DFT-HSE06 run on ZrTi2Pt4Si4 (Imm2) finished: near-Fermi-level density of states (DOS, window half-width ≈ 0.4 eV) = 0.214 states/eV per atom, mixing enthalpy with respect to Immm Zr3Pt4Si4 and Immm Ti3Pt4Si4 = 25.77 meV per atom
GAM run on Zn3CdS2Se2 (#8), point defect In_Cd, 1/4 substitution finished: calculated largest energy gap near the Fermi level = 1.419 eV, calculated energy of the lowest unoccupied state relative to the highest occupied state = 0.000 eV
DFT-PBEsol run on YSc2ZrSb2 (I4mm) finished: lowest zone-centre optic mode frequency (negative when imaginary) = 84.33 cm⁻¹
DFT-r2SCAN run on NiRh2Cs2S4, thin film exposing the (110) face, thickness: approx. 8 Å, indexing: ordered cell, substitution: Te for outermost S finished: magnetic moment per atom = 0.24 μB/atom
LDA+SOC run on Ir3U (#221) finished: enthalpy of formation = -0.63 eV atom⁻¹
DFT-PBEsol run on FeMnV6Zr (#8) finished: longitudinal sound velocity vl (polycrystalline) = 6.083 km/s, speed of sound (shear waves, polycrystal) = 2.672 km/s, θD from elastic constants = 381.1 K
DFT-PBEsol run on AgAu4Ni (101) surface (#123), 11.1 Å thin film finished: calculated energy band gap = 0.00 eV
BEEF-vdW run on Sn2Pd4La (#136) (remark: doubtful: it includes the strain energy of another functional's geometry) finished: enthalpy of formation = -0.63 eV atom⁻¹
PET-OMat-S (machine-learned potential) run on Y2Ni3Cu (P63/mmc) finished: second-order elastic constant C44 = 31.83 GPa, Hill-averaged Poisson ratio = 0.331, longitudinal sound velocity vl (polycrystalline) = 4.728 km/s, speed of sound (shear waves, polycrystal) = 2.377 km/s, θD from elastic constants = 316.8 K
DFT-PBEsol run on La4Ba (#139), neutral point defect Ba_i, cell size N_atoms = 25 finished: near-Fermi-level density of states (DOS, window half-width ≈ 0.4 eV) = 1.408 states/eV per atom
DFT-HSE06 run on NbTi3ZrN5 (#160), neutral point defect Va_Nb, pure-element reservoirs, 40-atom supercell (remark: doubtful: it includes the strain energy of another functional's geometry) finished: defect formation enthalpy ΔHf = 1.26 eV
DFT-r2SCAN run on AlAu2Pd3 (#65) finished: length of lattice vector a = 4.172 Å, unit-cell parameter b = 12.54 Å, lattice constant c = 7.121 Å
DFT-r2SCAN run on Si5C3 (#156), neutral point defect Va_Si (site 3 of 5), cell size N_atoms = 32 finished: near-Fermi-level density of states (DOS, window half-width ≈ 0.4 eV) = 0.098 states/eV per atom
DFT-HSE06 run on FeIn2S4 (I-42m), (101) surface, 4.9 Å film (remark: doubtful) finished: calculated energy band gap = 2.07 eV [measured: bulk FeIn2S4 (alloy, Fd-3m): band gap = 1.38 eV (300 K, optical transmission)]
PET-MAD-S 1.6+D3(BJ) (machine-learned potential) run on SnRaF6 (#148) finished: volume per atom = 15.2 Å³/atom
rVV10+SOC run on GaBa (100) surface (#139), 7.3 Å thin film finished: work function φ = 3.15 eV
EAM (force field) run on Pt8Co (#139) finished: Hill-averaged shear modulus GH = 73.62 GPa, Young's modulus (Voigt–Reuss–Hill average) = 203.5 GPa, second-order elastic constant C11 = 394.3 GPa, second-order elastic constant C12 = 213.9 GPa, second-order elastic constant C13 = 253.5 GPa, second-order elastic constant C33 = 360.6 GPa
DFT-r2SCAN run on GeTe2 (germanium ditelluride) (#15), (001) slab, 11.5 Å thin film finished: calculated minimum vertical band gap = 0.819 eV
DFT-HSE06 run on RhNaSe2 (11-20) surface (#166), 5.7 Å thin film finished: calculated energy band gap = 0.00 eV
r2SCAN+D3(BJ)-ATM run on In2GaP2As (Cm) finished: me* = 0.07 m_e
DFT-HSE06 run on AlSb (P42/mnm), (110) surface, 13.3 Å film finished: mean nearest-neighbour (NN) spacing = 2.641 Å, z_max − z_min of the slab's atomic positions = 10.96 Å, shortest interatomic distance d_min = 2.605 Å
DD-r2SCANH run on zinc-blende cadmium(II) telluride, point defect S_Te, 1/16 substitution finished: calculated largest energy gap near the Fermi level = 1.608 eV, calculated energy of the lowest unoccupied state relative to the highest occupied state = 1.608 eV [measured: undoped CdTe (F-43m): band gap = 1.56 eV (0 K)]
DFT-r2SCAN run on CrSrLiF6 (#149), neutral point defect F_i, cell size N_atoms = 27 finished: max. displacement of host atoms = 0.782 Å
WC run on BPSe4 (100) surface (#82), 11.2 Å thin film finished: IP = 5.14 eV
r2SCAN+SOC run on SnGa2Au5La (#123) finished: near-Fermi-level density of states (DOS, window half-width ≈ 0.4 eV) = 0.383 states/eV per atom
r2SCAN+rVV10 run on Cu3Ti3O (#227) finished: enthalpy of formation = -0.94 eV atom⁻¹
DFT-PBEsol run on PuO2 (plutonia) (#225), point defect N_O, 1/16 substitution (remark: doubtful) finished: near-Fermi-level density of states (DOS, window half-width ≈ 0.4 eV) = 1.131 states/eV per atom, degree of spin polarisation around EF = 100 %
TASK run on GaAlN2, (010) film, about 8 Å thick, with In for the outermost Ga finished: IP = 3.40 eV
DFT-HSE06 run on GaY3N (#221) finished: near-Fermi-level density of states (DOS, window half-width ≈ 0.4 eV) = 0.350 states/eV per atom
DFT-PBEsol run on Hg3ZnBeTe5 (#6) finished: enthalpy of formation = -0.18 eV atom⁻¹
HISS run on Co7Ni5 (Pmm2) (remark: doubtful: the cells may be in different spin or electronic states, so their differences needn't come from the stated change) finished: near-Fermi-level density of states (DOS, window half-width ≈ 0.4 eV) = 0.264 states/eV per atom, degree of spin polarisation around EF = -17.58 %, maximum site-projected spin moment = 2.144 Bohr magnetons
r2SCAN+D3(BJ) run on RhLaSb2 (100) surface (#129), 13.1 Å thin film finished: near-Fermi-level density of states (DOS, window half-width ≈ 0.2 eV) = 0.624 states/eV per atom